DFT results

Os2ThGe2 (space group I4/mmm) by r2SCAN+rVV10 -> energy of formation -0.53 eV/atom
Co8Si3Ge (space group Pm), magnetic ordering: ferromagnetic by DFT-PBEsol -> volume 10.5 Å³/atom
zinc-blende GaSb (space group F-43m), at 2 GPa by PET-OMAD-S (machine-learned potential) -> volume 27.4 Å³/atom
beta-silicon carbide, +1.5% (001) biaxial strain by PBEsol+D3 -> calculated band gap 1.02 eV; vs experiment: unstrained SiC (3C, F-43m): band gap = 2.2 eV (bulk)
ZnCoTe2 (space group P-3m1), under uniaxial strain of -0.75% in the [11-20] direction by AM05 -> volume 19.5 Å³/atom
palmierite-type strontium orthovanadate by DFT-r2SCAN -> largest spin moment on one atom 0.000 μB
FeCdSeTe (space group R3m) by DFT-PBEsol (remark: not the ground state) -> volume 26.8 Å³/atom
SrHgPBr (space group Pmm2) by MACE-MPA-0 (machine-learned potential) -> lowest optical phonon at the zone centre (negative if imaginary) 36.71 cm⁻¹
SnCuNi2 (space group P4/mmm), P4/mmm ordering, 33% unlike pairs by DFT-PBE -> volume 13.6 Å³/atom; vs experiment: SnCuNi2 (Fm-3m): volume = 13.05 Å³/atom (diffraction)
Mo4SSe7 (space group P3m1) by rev-vdW-DF2 -> energy of formation -0.72 eV/atom
NbMo3S8 (space group P-6m2) by PBE+D3(BJ) -> volume 17.6 Å³/atom
beta-yttrium disilicate, -0.75% (100) biaxial strain by HSE06@PBE -> calculated band gap 6.69 eV